- CaWO₄ (calcium tungsten oxide) (I4₁/a), +1% uniaxial strain along [001]: r²SCAN E_strain 0.447 meV per atom, stress along the uniaxial loading direction (positive for tension) 1.097 GPa
- ScF3 (Pm-3m): r2SCAN+D3(BJ) volume per atom 16.3 Å³ per atom; vs expt.: volume = 16.15 Å³/atom (300 K, diffraction)
- NiPtCu8 (P4/m): PET-MAD-S 1.6 (machine-learned potential) (remark: without LO-TO splitting) highest optical phonon frequency at Γ 242 1/cm
- NiPdSn₂ (P4/mmm): LDA (remark: doubtful: it includes the strain energy of another functional's geometry) E_form -0.15 eV per atom